DFT results

compound  space group  case  method  remark  result  experimental value
Zr3CrIn2C2  P3m1  -  DFT (PBEsol)  -  calculated VBM–CBM gap 0.00 eV  -
Ag2CdSnSe3Te  Amm2  -  DFT (PBEsol)  -  calculated VBM–CBM gap 0.00 eV  -
Sc5BiSe4  Immm  -0.5% biaxial strain in the (001) plane  DFT (PBEsol)  -  average DOS within approximately ±0.2 eV of the Fermi level 0.547 states/eV per atom; strain energy 0.450 meV atom⁻¹; ⟨σ_∥⟩ (tension positive) -0.747 GPa  -
HgZn3S2Te2  R3m  -  MACE-MPA-0 (machine-learned potential)  -  ΔE_f -0.45 eV atom⁻¹  -
Hf3B2N  P-3m1  +2.4% uniaxial strain along [0001], other dimensions held  AM05  -  average DOS within approximately ±0.2 eV of the Fermi level 0.334 states/eV per atom  -
PbVS3  Cmc21  on the lattice of BaVS3  WC  -  total magnetic moment per atom 0.14 Bohr magnetons per atom  -
V5Te4  I4/m  at 1.5 GPa  r2SCAN meta-GGA  doubtful  total magnetic moment per atom 0.95 Bohr magnetons per atom  -
Y2S2Se  R-3m  -  rev-vdW-DF2  -  lowest zone-center optical phonon frequency (negative if imaginary) 65.40 1/cm  -
Pb2Zn5S7  R3m  -  r2SCAN meta-GGA  -  ΔE_f -0.81 eV atom⁻¹  -
In4P3Bi  I-42m  -  SOGGA11  -  ΔE_f -0.08 eV atom⁻¹  -
Ti4AlN3  P63/mmc  +2% biaxial strain in the (10-10) plane  LDA+U  -  strain energy 11.55 meV atom⁻¹; ⟨σ_∥⟩ (tension positive) 8.268 GPa  -
PtCo3  Pm-3m  -0.8% biaxial strain in the (110) plane  TM  -  total magnetic moment per atom 1.40 Bohr magnetons per atom  -
Si6CSn4Ge  P1  -0.5% biaxial strain in the (010) plane  DFT (PBEsol)  -  average DOS within approximately ±0.4 eV of the Fermi level 0.111 states/eV per atom; strain energy 0.599 meV atom⁻¹; ⟨σ_∥⟩ (tension positive) -0.837 GPa  -
Au2FeGeSe4  Pmn21  -  PET-OMat-S (machine-learned potential)  not the ground state; doubtful: it relaxed to a cell whose proportions differ from the given one's by over 8%  lowest zone-center optical phonon frequency (negative if imaginary) 24.42 1/cm  -
RbY2TlSe4  P-6m2  +2% biaxial strain in the (11-20) plane  MACE-MPA-0 (machine-learned potential)  -  strain energy 5.391 meV atom⁻¹; ⟨σ_∥⟩ (tension positive) 1.379 GPa  -
LaPtAlGe  Cmcm  -1% uniaxial strain along [010]  TM  -  average DOS within approximately ±0.2 eV of the Fermi level 0.613 states/eV per atom  -
GeCl3  R-3  at 1 GPa  PBEsol0  doubtful: the result may owe much to the strain of another method's geometry  reflectivity R(λ = 589 nm) 8.004 %; index of refraction n for 589 nm light 1.789; index of refraction n for 193 nm light 1.939; k (193 nm) 0.288  -
Li2BaSiO4  I-42m  +2% biaxial strain in the (100) plane  DFT (PBEsol)  -  electron effective mass m* 0.50 m_e  -
Lu3AlO6  Cmc21  -  HSE06 hybrid DFT  -  calculated VBM–CBM gap 5.72 eV  -
InGaSSe  -  two-dimensional structure, +0.75% biaxial strain in its plane  WC  -  electron effective mass m* 0.31 m_e  -
Ni3AuSn2Sb  Cm  -  MACE-MPA-0 (machine-learned potential)  -  ΔE_f -0.18 eV atom⁻¹  -
rock-salt BaS  Fm-3m  -  HSE06 hybrid DFT  -  calculated VBM–CBM gap 3.13 eV  optical gap 3.88 eV (at an unstated temperature)
COTe  R3m  -  PET-MAD-S 1.6+D3(BJ) (machine-learned potential)  -  volume per atom 27.9 Å^3/atom  -
Ti2Ir2Co2MgGa  P-4m2  -  DFT (PBEsol)  -  K_0 202 GPa  -